Crystal & Space group & Functional & Remark & Result & experiment \\
\hline
Rb$_4$(O$_2$)Br$_2$ & I4/mmm & r²SCAN+rVV10 & - & density 3.48 g/cm³; ΔE vs. competing phases 13 meV per atom; atomisation energy per atom 3.07 eV/atom & - \\
iron dioxide (FeO$_2$) & P$\bar{3}$1m & r²SCAN+U & - & heat of formation -1.21 eV/atom & - \\
CuPS$_3$ & C2/m & HSEsol & - & theoretical energy gap 1.72 eV & CuPS3 (P42/mnm): band gap 2.2 eV (298 K, UV-vis diffuse reflectance) \\
K$_3$Cu$_2$O$_4$ & Cmcm & hybrid DFT (HSE06) & - & volume 16.7 Å³/atom & - \\
CuCo(TeO$_3$)$_2$ & P2$_1$/c & hybrid DFT (HSE06) & - & theoretical energy gap 2.92 eV & - \\
SmFeN$_2$ & Cmcm & DFT (r2SCAN) & 4f moments left out & site magnetic moment (max.) 2.30 μB; spontaneous magnetization 0.00 T; lowest energy among non-FM spin configurations, referenced to FM -186 meV per magnetic atom & - \\
LiScGe & P6$_3$mc & DFT (r2SCAN) & - & net magnetization 0.00 μB/atom & - \\
NaLi$_2$FeF$_6$ & P$\bar{3}$1c & r²SCAN+U & - & density 3.02 g/cm³; ΔE vs. competing phases 39 meV per atom & - \\